PET-MAD-S 1.6 (machine-learned potential) run on SnGe3Te4 [C2/m], -1.6% axial strain in the [001] direction finished: strain energy per atom = 1.141 meV per atom, stress along the uniaxial loading direction (positive for tension) = -0.825 GPa
r2SCAN+rVV10 run on scandium aluminum nitride Sc5Al3N8 [R-3m], at 4 gigapascals finished: calculated min. direct gap = 1.920 eV
DFT (LDA) run on BAl2N3 [P3m1] finished: volume per atom = 8.7 Å3/atom
vdW-DF-cx run on GeSiO4 [C2], -3.6% biaxial strain parallel to (001), zero out-of-plane strain (remark: doubtful) finished: directionally averaged hole effective mass (harmonic mean) = 3.485 m0
HSEsol run on SnGeS2 [R-3m] (remark: doubtful: the step to a band edge, which was taken from another method's bands, may not hold here) finished: calculated band gap = 0.00 eV
DFT-PBE run on Ti2GeSi3 [C2] finished: near-Fermi-level density of states (DOS, window half-width ≈ 0.2 eV) = 0.360 states/eV per atom
DFT (LDA) run on alpha-cristobalite SiO2 [P4_12_12], (110) biaxial strain, ε = +3% finished: volume per atom = 14.8 Å3/atom; vs experiment: unstrained SiO2 (P41212): volume 14.27 Å³/atom (296 K, diffraction)
DFT (r2SCAN) run on intermetallic TiCo2Hg [Fm-3m] finished: ⟨v_F⟩ = 2.830 10⁵ m/s